defect chalcopyrite CdGa2Se4 [I-4]; PBEsol; m_h* (harmonic average over directions) 0.270 m0
cubic AgF [Fm-3m], in the NaF lattice; LDA (remark: doubtful); mean density of states in a window of roughly ±0.2 eV centred on E_F 0.277 states/eV per atom
orthorhombic CsSrCl3 [Cmcm]; PBEsol+D3(BJ) (remark: doubtful: it relaxed to a cell whose proportions differ from the given one's by over 8%); m_h* (harmonic average over directions) 1.481 m0
Bi2MnAlO6 [P4/mmm], at 8 GPa; PBE; calculated band gap 0.00 eV
orthorhombic TiNbGa2 [Pmmm], (001)-plane biaxial strain: -1.5%; PBE; mean atomic volume 16.0 Å3/atom
hexagonal CoPtCu6 [P-6m2], (0001)-plane biaxial strain: -1.5%; PBE; relative change in the (0001) interplanar spacing 1.150 %
SnO, freestanding sheet, +0.8% in-plane biaxial strain; PBE+D3; lowest zone-centre optic mode frequency (negative when imaginary) 88.89 1/cm
ZrHfP2Cl2, freestanding sheet; r2SCAN (remark: doubtful); E_vac − E_CBM 4.63 eV
willemite-II Si3N4; PBEsol (remark: without LO-TO splitting); maximum zone-center phonon frequency (no LO-TO splitting) 921 1/cm [measured: Si3N4 (beta, P63/m): highest zone-centre phonon = 1045 cm⁻¹ (ceramic, 300 K, micro-Raman)]
trigonal MnCoAsBr [P3m1], under 4 GPa; optB86b-vdW; net magnetization 0.61 μB/atom
trigonal Ga5In3N8 [P3m1]; PBE; lowest zone-centre optic mode frequency (negative when imaginary) 43.94 1/cm
AgBiO2 [R-3m]; PBEsol; mean atomic volume 18.1 Å3/atom